According to DFT (PBE), a (11$\bar{2}$0)-oriented surface of Ti$_2$OS$_2$ (space group No. 187) (thickness t = 8.4 Å) has a near-Fermi-level density of states (DOS, window half-width ≈ 0.2 eV) of 0.346 states/eV per atom. According to PET-OMat-S (machine-learned potential), EuB6 (space group Pm-3m) has a V/N of 10.3 Å³ per atom. Experiment gives EuB6 (Pm-3m) a volume of 10.51 Å³/atom (diffraction). At the DFT (PBE) level, the (010) surface of Ga3P2As (space group Imm2) (11.8 Å film) shows a calculated VBM–CBM gap of 1.00 eV. At the DFT (PBEsol) level, TiNb$_3$ (space group No. 225) shows a near-Fermi-level density of states (DOS, window half-width ≈ 0.4 eV) of 1.638 states/eV per atom. At the DFT (LDA) level, the neutral N vacancy (V$_{N}$) (site 2 of 2) in wurtzite-derived magnesium germanium nitride (supercell size: 32 atoms) shows a total spin moment m$_s$ of the cell of 1 Bohr magnetons and a max. atomic spin moment m$_s$ of 0.305 Bohr magnetons. At the PET-OMat-S (machine-learned potential) level, a (10$\bar{1}$0)-oriented surface of HfCoGa (space group No. 189) (thickness t = 6.0 Å) shows a surface formation energy of 2.00 J/m2. At the DFT (LDA) level, a two-dimensional crystal of GeBiSbTe4 (space group No. 160) (2L) shows a calculated VBM–CBM gap of 0.49 eV. Experimentally, bulk GeBiSbTe4 (trigonal, R-3m) has a band gap of 0.2 eV. At the DFT (PBE) level, the (10-10) surface of C14 HfAl2 (space group P63/mmc) (9.0 Å film) shows a near-Fermi-level density of states (DOS, window half-width ≈ 0.2 eV) of 0.478 states/eV per atom. At the DFT (LDA) level, the (10-10) surface of PbSi5C6 (space group P31m) (9.6 Å film) shows a valence band maximum below the vacuum level of 6.10 eV. According to HSE06@PBE, ZrSn2S6 (space group C2/m) has a calculated direct gap E$_g$,dir of 1.981 eV. At the HSE06@PBE level, a (110) film of AlP (about 12 Å thick) shows a valence band maximum below the vacuum level of 6.21 eV. According to DFT (LDA), a (001)-oriented surface of Ni$_3$Sn$_2$Sb$_2$ (space group No. 12) (thickness t = 10.1 Å) has a near-Fermi-level density of states (DOS, window half-width ≈ 0.2 eV) of 0.536 states/eV per atom. At the DFT (LDA) level, Bi substituting for Pb in rock-salt PbSe (space group Fm-3m) (1 in 16) (remark: doubtful: it includes the strain energy of another functional's geometry) shows a substitution energy of 0.81 eV. At the DFT (PBE) level, a (11$\bar{2}$0)-oriented surface of ordered Sc$_{0.5}$In$_{0.25}$Al$_{0.25}$N (space group No. 156) (thickness t = 5.2 Å) shows a calculated VBM–CBM gap of 1.18 eV. According to DFT (PBEsol), Ba substituting for Sr in SrHfP2 (space group R-3m) (1 in 7) (remark: doubtful) has a substitution energy of 0.44 eV. According to DFT (r2SCAN), SnPbSi$_2$Ge$_4$ (space group No. 8) has a bulk modulus of 62 GPa. At the hybrid DFT (HSE06) level, a (100)-oriented surface of InGa$_2$As$_3$ (space group No. 119) (thickness t = 10.4 Å) shows a calculated direct gap E$_g$,dir of 1.363 eV. At the hybrid DFT (HSE06) level, In$_2$AlP$_2$As (space group No. 119) shows a calculated VBM–CBM gap of 1.76 eV. According to r2SCAN+D3(BJ), a neutral Sb vacancy (site 1 of 4) in Sb6SSe4Te4 (space group Cm) (30-atom cell) has an average nearest-neighbor outward relaxation at the defect site of 0.154 Å and a largest displacement of a host atom of 0.576 Å. At the DFT (PBE) level, a Be atom occupying a P lattice site (Be$_{P}$) in a sheet of MnPTe$_3$ (1 out of 6) (remark: doubtful) shows an E$_{vac}$ − E$_F$ of 4.50 eV. According to DFT (PBE), ordered CdSe$_{0.75}$S$_{0.25}$ (space group No. 221) has a polycrystalline shear modulus in the Voigt-Reuss-Hill approximation of 29.27 GPa, an isotropic Young's modulus in the Voigt–Reuss–Hill (VRH) scheme of 76.15 GPa, an E$_{mix}$ (ref. CdS and CdSe, both Fm$\bar{3}$m) of 11.18 meV/atom, a Poisson's ratio (Hill) of 0.301, a polycrystalline longitudinal elastic wave velocity v$_l$ of 3.979 km/s and a polycrystalline shear wave velocity of 2.123 km/s. At the DFT (LDA) level, a sheet of HfSSe shows a calculated largest energy gap near the Fermi level of 0.542 eV and a calculated energy of the lowest unoccupied state relative to the highest occupied state of 0.542 eV. At the rev-vdW-DF2 level, an atomically thin sheet of MnOF (space group No. 62) (layer number N = 1) shows an E$_{vac}$ − E$_F$ of 6.71 eV. At the DFT (r2SCAN) level, TiTa$_2$VO$_8$ (space group No. 10) (remark: doubtful: it includes the strain energy of another functional's geometry) shows an E$_{mix}$ (ref. TiV$_3$O$_8$ and TiTa$_3$O$_8$, both P2/m) of -120.6 meV/atom.